Computed values

Compound & Symmetry & Case & Method & Remark & Result & experimental value \\
\hline
GeSiCSn & P3m1, trigonal & - & DFT-PBE & - & N(E) within ~0.4 eV of E_F 0.160 states/eV per atom & - \\
AlGa₅As₄Sb₂ & P1, triclinic & - & DFT-r2SCAN & - & average electron effective mass 0.06 m_0 & - \\
AgSb₂AlSe₅ & P3m1, trigonal & - & r2SCAN+rVV10 & - & calculated VBM–CBM gap 0.00 eV & - \\
MoSSe & Cm, monoclinic & - & HSE06@PBE & - & calculated lowest direct band-gap energy E_dir 1.880 eV & - \\
AgCl & P63mc & (10-10) surface, 14.5 Å film & HSE06@PBE & - & CBM depth below vacuum 4.73 eV & AgCl (Fm-3m): electron affinity = 3 eV \\
Ti₂VC₃ & Immm, orthorhombic & (001) facet, film 13.5 angstroms in thickness & DFT (LDA) & doubtful: it includes the strain energy of another functional's geometry & E_surf 4.09 J m⁻² & - \\
HfMoZrTi₂N₅ & Cm, monoclinic & - & DFT-PBEsol & - & average volume per atom 10.4 Å³ per atom & - \\
RhCo₂ & P3̄m1, trigonal & (112̄0) facet, film 3.9 angstroms in thickness & DFT-PBE & - & E_vac − E_F 4.40 eV & - \\
ordered Cd₀.₅Zn₀.₅O & Cm, monoclinic & - & DFT-PBE & - & lattice parameter along the a axis 12.67 angstrom; b-axis lattice constant 3.449 angstrom; unit cell dimension c 8.280 angstrom; ρ_calc 5.968 g/cm^3; average nearest-neighbor distance 2.055 angstrom; lattice parameter β (conventional cell) 104.6 degrees & - \\
BiSbTe₃ & P2/m, monoclinic & 2D slab, 2-layer & r2SCAN+D4 & - & VBM depth below vacuum 5.05 eV & - \\
SnGe2N4 & P21/m & - & DFT (LDA) & doubtful & hole effective mass m_h* harmonically averaged over directions 4.746 m_0 & - \\
dicobalt carbide & Pnnm, orthorhombic & (001) facet, film 5.7 angstroms in thickness & DFT-PBE & - & N(E) within ~0.2 eV of E_F 1.542 states/eV per atom & - \\
YScInN₃ & Imm2, orthorhombic & (010) facet, film 9.5 angstroms in thickness & DFT-PBEsol & - & calculated VBM–CBM gap 1.19 eV & - \\
bismuth indate & Pnma, orthorhombic & (100) facet, film 9.1 angstroms in thickness & DFT-PBEsol & - & calculated VBM–CBM gap 1.65 eV & - \\
Si₂CGe & R3m, rhombohedral & V_C⁰, 28-atom supercell, referenced to the pure elements & DFT (LDA) & doubtful & defect formation enthalpy ΔH_f -2.57 eV & - \\
ordered InP₀.₅As₀.₅ & P4̄m2, tetragonal & V_As⁰, cell size N_atoms = 32 & DFT-r2SCAN & - & total spin moment m_s of the cell 0.915 μB; maximum spin magnetic moment on a single atom 0.056 μB & - \\
epsilon-GaTe & P-6m2 & sheet, 1 layer & rev-vdW-DF2 & - & calculated lowest direct band-gap energy E_dir 1.771 eV & GaTe (P63/mmc): smallest direct gap = 1.45 eV (film, optical transmission) \\
ordered SnS₀.₂Se₀.₈ & R3̄m, rhombohedral & (112̄0) facet, film 8.4 angstroms in thickness & DFT-PBE & doubtful: it includes the strain energy of another functional's geometry & E_surf 0.16 J m⁻² & - \\
B2 nickel monoaluminide & Pm3̄m, cubic & (110) facet, film 10.2 angstroms in thickness & DFT-r2SCAN & doubtful: it includes the strain energy of another functional's geometry & E_surf 1.84 J m⁻² & - \\
Hg₃Zn₃Se₅Te & P3m1, trigonal & Hgᵢ⁰, 36-atom supercell, referenced to the pure elements & DFT-PBE & doubtful: it includes the strain energy of another functional's geometry & defect formation enthalpy ΔH_f 0.88 eV & - \\
Cd₄S₂TeSe & Pm, monoclinic & - & HSE06@PBE & - & calculated VBM–CBM gap 1.10 eV & - \\
α-quartz silica & - & (0001) facet, film 7.3 angstroms in thickness & r2SCAN+rVV10 & - & CBM depth below vacuum 4.86 eV & SiO2 (phase not stated): electron affinity = 0.9 eV \\
Ti₂AgIn & P4mm, tetragonal & In_Ti⁰ (next to 2 Ag, 4 In and 8 Ti), cell size N_atoms = 32 & DFT (LDA) & - & N(E) within ~0.4 eV of E_F 0.885 states/eV per atom & - \\
silver bifluoride & R3̄m, rhombohedral & - & DFT-PBE & - & formation energy from the elements -1.30 eV atom⁻¹ & - \\